Calculated properties

Ra₂AsBr [No. 166] by r2SCAN+rVV10 -> calculated band gap E_g 1.40 eV
CaSiF₆ (calcium hexafluorosilicate) [No. 148] by r²SCAN -> calculated band gap E_g 8.73 eV
half-Heusler MnCoSb [No. 216] by HSE -> calculated band gap E_g 0.00 eV
Sr₃Cu₂As₂F₂ [No. 166] by HSE -> calculated band gap E_g 0.77 eV
cubic sodium thiophosphate by HSE -> calculated band gap E_g 3.33 eV; vs measured: Na3PS4 (P-421c): band gap = 4.05 eV (powder, UV-vis diffuse reflectance)
Ba₆PdPt [No. 149] by r²SCAN -> calculated band gap E_g 0.00 eV
CsH₂AsO₄ (cesium dihydrogen arsenate) [No. 43] by HSE -> calculated band gap E_g 6.14 eV
BiScKr₂F₆ [No. 225] by an optimally tuned hybrid with spin-orbit coupling -> calculated band gap E_g 8.40 eV
SbPoI [No. 156] by HSE06+D3 -> calculated band gap E_g 0.39 eV
SrIrH₇ [No. 11] by r2SCAN+rVV10 -> calculated band gap E_g 3.21 eV
beta-KTe [P63/mmc] by r2SCAN+rVV10 -> calculated band gap E_g 0.94 eV
GeH2I2 [Fmm2] by r2SCAN+rVV10 -> calculated band gap E_g 3.22 eV
RbMgPS₄ [No. 82] by r2SCAN+rVV10 -> calculated band gap E_g 2.89 eV
AuGeAs [No. 160] by optB86b-vdW -> calculated band gap E_g 0.42 eV
RbYS₂ [No. 166] by HSE -> calculated band gap E_g 3.30 eV; vs measured: RbYS2 (R-3m): band gap = 4.04 eV (doped, band edge in photoluminescence excitation)
Cs₄BaI₆ [No. 139] by DD-RSH-CAM with spin-orbit coupling -> calculated band gap E_g 5.22 eV
Sn2SeS [R3m] by HSE -> calculated band gap E_g 0.38 eV
Li5Sr4Ta7O24 [R3] by HSE -> calculated band gap E_g 4.81 eV
weberite-type Sm₃NbO₇ [No. 20] by r²SCAN (remark: 4f levels left out) -> calculated band gap E_g 3.32 eV
Dy₂O₂Te (dysprosium oxytelluride) [No. 15] by HSE (remark: 4f levels left out) -> calculated band gap E_g 2.14 eV
LiBO₂ (lithium metaborate) [No. 5] by r2SCAN+rVV10 -> calculated band gap E_g 7.23 eV; vs measured: LiBO2 (P21/c): optical gap = 7.56 eV (vacuum-UV transmission cutoff)
MoS₂ (molybdenum disulfide) [No. 187] by HSE -> calculated band gap E_g 1.74 eV
NaAgO [Cmme] by HSE -> calculated band gap E_g 2.05 eV
3R-MoSe2 [R3m] by HSE -> calculated band gap E_g 1.41 eV; vs measured: MoSe2 (R3m): optical gap = 1.54 eV (nanostructure, 1 layer, photoluminescence)
Ag5PS4Cl2 [Amm2] by r2SCAN+rVV10 -> calculated band gap E_g 1.84 eV; vs measured: optical gap = 2.71 eV (at room temperature, by diffuse reflectance)
TlSnI₃ (thallium tin triiodide) [No. 63] by HSE -> calculated band gap E_g 2.01 eV
LiSnAsTe [Pca21], start: r²SCAN by GW (G₀W₀@r2SCAN) -> calculated band gap E_g 1.84 eV
NaIO₂F₂ [No. 63] by r2SCAN+rVV10 -> calculated band gap E_g 4.90 eV
Li₂CaGeO₄ (lithium calcium germanate) [No. 121] by r²SCAN -> calculated band gap E_g 5.08 eV
Y₁₀C₄I₁₁ [No. 12] by r2SCAN+rVV10 -> calculated band gap E_g 0.00 eV
Tc₅ZnGa₃Si₆ [No. 1] by r²SCAN -> calculated band gap E_g 0.45 eV
LiSn(CN₂)N [No. 156] by HSE -> calculated band gap E_g 0.88 eV